Computed values

[HSE06 hybrid DFT] TiOF2 [Cc]: computed least direct gap = 4.25 eV
[r2SCAN meta-GGA] orthorhombic PtPdLi2H2 [#65]: volume = 9.8 Å³/atom
[r2SCAN meta-GGA] coesite (silica): density = 2.90 g/cm³, energy above competing phases = 14 meV/atom, cohesive energy = 6.46 eV/atom; vs measured: density = 2.59 g/cm³ (α-moganite), cohesive energy = 6.3685 eV per atom (coesite, 0 K)
[DFT (PBEsol)] tetragonal Cd2Mg2Sr [#139]: density = 4.52 g/cm³, states at Fermi level = 0.57 per eV per atom
[r2SCAN meta-GGA] tetragonal Ni2CaAs2 [#139], wavelength: 520, thickness: 10: yellowness b* = 13, chroma C* = 15, share of sunlight that a flat surface absorbs = 46 %, share of daylight that a film 10 nm thick passes = 33 %, width of the hyperbolic range of photon energy = 0.00 eV
[r2SCAN meta-GGA] cubic Zn2CuPd [#225]: formation energy = -0.33 eV/atom
[r2SCAN meta-GGA] cubic lithium chloride (LiCl) [#216]: electronic permittivity = 2.41; vs measured: LiCl (phase not stated): electronic permittivity = 2.78 (4 K)
[r2SCAN meta-GGA] orthorhombic GaNa2KO3 [#62]: net magnetic moment = 0.00 μB/atom
[r2SCAN+rVV10, from the Fermi surface] rhombohedral RhPtTe2 [#160]: mean plasma frequency = 5.98 eV
[DFT (PBEsol)] NaCa2Rh2H9 [P-3m1]: net magnetic moment = 0.00 μB/atom
[r2SCAN meta-GGA] rosiaite-type lead metaantimonate: density = 6.85 g/cm³, energy above competing phases = -82 meV/atom, cohesive energy = 4.32 eV/atom
[DFT (PBEsol)] tetragonal Al2Ni2Ca [#139]: net magnetic moment = 0.00 μB/atom
[HSE06 hybrid DFT] orthorhombic Ge2SCl2 [#63]: computed least direct gap = 1.27 eV
[r2SCAN meta-GGA] orthorhombic BeZn2O3 [#36]: mean electron effective mass = 0.33 m_e
[r2SCAN meta-GGA] tetragonal TlCsI4 [#82]: formation energy = -0.87 eV/atom
[r2SCAN meta-GGA] alpha-sodium aluminate [#166]: electronic permittivity = 2.79, lowest optical vibration = 204 cm⁻¹, highest vibration at Γ, with the longitudinal shift = 821 cm⁻¹, polar coupling factor 1/ε∞ − 1/ε0 = 0.234
[r2SCAN+D4] cubic AlTeBr7 [#198]: formation energy = -0.77 eV/atom
[HSE06 hybrid DFT] trigonal HgCs4S2 [#156]: computed least direct gap = 2.15 eV
[r2SCAN meta-GGA] Ra2Pd2Hg [Immm]: computed band gap = 0.00 eV
[r2SCAN+rVV10] monoclinic GaAg2BSe4 [#7]: lowest optical vibration at Γ = 27 cm⁻¹, highest vibration at Γ, with the longitudinal shift = 584 cm⁻¹
[r2SCAN+rVV10] monoclinic HgCaOCl2 [#11]: computed band gap = 3.52 eV
[Boltzmann equation in r2SCAN] monoclinic RhAlCu2O4 [#10], temperature: 300: mean lattice thermal conductivity in r2SCAN at 300 K = 43.9 W/(m K), lattice thermal conductivity in its worst direction at 300 K by the Boltzmann equation in r2SCAN = 31.94 W/(m K), ratio of the best direction's lattice thermal conductivity to the worst's at 300 K by the Boltzmann equation in r2SCAN = 1.76, mean width of the phonons, as a share of their frequency, at 300 K by the Boltzmann equation in r2SCAN = 0.7 %, share of the lattice thermal conductivity that is tunnelling between modes at 300 K by the Boltzmann equation in r2SCAN = 0.0 %
[DFT (PBEsol)] tetragonal Rh2YbGe2 [#139]: rise of the phonon-limited resistivity with temperature at 300 K = 0.36 % per K
[r2SCAN meta-GGA] Ta2ZnC [P63/mmc]: formation energy = -0.45 eV/atom
[derived from G0W0@r2SCAN] alpha-germanium telluride [#160]: computed band gap by G0W0 = 0.72 eV; vs measured: band gap = 0.6 eV (distorted rock salt)
[r2SCAN+rVV10] orthorhombic SnPdSe [#29]: formation energy = -0.54 eV/atom
[PET-OMAD, anharmonic (SCPH), static frequency at 300 K (on a structure that the potential relaxed and DFT didn't)] cubic lead bromochloride (PbBrCl) [#216], temperature: 300: static frequency of the lowest optical mode at Γ at 300 K by SCPH in a learned potential = 58 cm⁻¹
[the Wannier-Mott model (on r2SCAN's masses and permittivity)] CdSbS2Br [C2/m]: radius of the exciton by the Wannier-Mott model = 11.0 Å, binding energy of the exciton by the Wannier-Mott model = 0.088 eV
[HSE06 hybrid DFT] monoclinic antimony triiodide (SbI3) [#12]: computed band gap = 2.22 eV; vs measured: SbI3 (R-3): band gap = 2.2 eV
[r2SCAN+U] Li2CrF5 [C2/m]: volume = 11.1 Å³/atom
[r2SCAN meta-GGA] orthorhombic BeNa24Te7F12 [#38]: bulk modulus = 35 GPa
[r2SCAN meta-GGA] orthorhombic lutetium metaphosphate (LuP3O9) [#20]: density = 4.28 g/cm³, cohesive energy = 5.77 eV/atom